Simulation summary

compound & symmetry & system & theory & remark & result & observed \\
\hline
Ba2SiN2Cl2 & C2/m, No. 12 & under 2 GPa & DFT-HSE06 & - & calculated band-gap energy 4.0 eV & - \\
GaAl2N3 & P3m1, No. 156 & - & optB88-vdW & - & reciprocal of the direction-averaged inverse hole effective mass 0.710 m_e & - \\
Zn3SeTe2 & P3m1 & - & DFT (LDA) & - & formation energy -0.3 eV atom⁻¹ & - \\
LiZnGa2 & P2/m & - & MACE-MPA-0 (machine-learned potential) & without LO-TO splitting & highest Γ-point phonon frequency 344 cm⁻¹ & - \\
AgAlSb4O12 & P2/m, No. 10 & under +6.75% shear between [100] and [010] & DFT-PBEsol & - & density of states N(E) averaged over approximately EF ± 0.4 eV 0.068 states/eV per atom; energy difference ΔE with respect to the unstrained lattice 6.460 meV atom⁻¹; tangential stress 2.577 GPa & - \\
Ba2TiVO6 & P4/mmm, No. 123 & uniaxial strain ε = +3% along [001] & DFT-HSE06 & - & magnetization M 0.1 μ_B/atom & - \\
NiO & R-3m & - & DFT-PBE & - & V/N 9 Å3/atom & NiO (Fm-3m): volume = 9.08 Å³/atom (diffraction) \\
Sb2Se2Te & - & sheet, +1.5% biaxial strain in its plane & DFT-PBE & - & energy difference ΔE with respect to the unstrained lattice 3.363 meV atom⁻¹; mean in-plane stress (σxx + σyy)/2 (negative in compression) 1.162 N/m & - \\
WNb2ReS8 & P-6m2, No. 187 & - & optB86b-vdW & - & calculated band-gap energy 0.0 eV & - \\
Be3TlNiF9 & P-6c2, No. 188 & - & PBE+U & - & largest atomic spin magnetic moment 1.860 μB & - \\
Ba3Sn2 & P43212 & - & DFT-PBEsol & doubtful: the k-points may have missed a band edge, or a crossing of bands & calculated band-gap energy 0.4 eV & - \\
ZrWS4 & P2/m, No. 10 & under 1.5 GPa & GFN1-xTB (tight binding) & doubtful: it relaxed to a cell whose proportions differ from the given one's by over 8% & density of states N(E) averaged over approximately EF ± 0.2 eV 0.869 states/eV per atom & - \\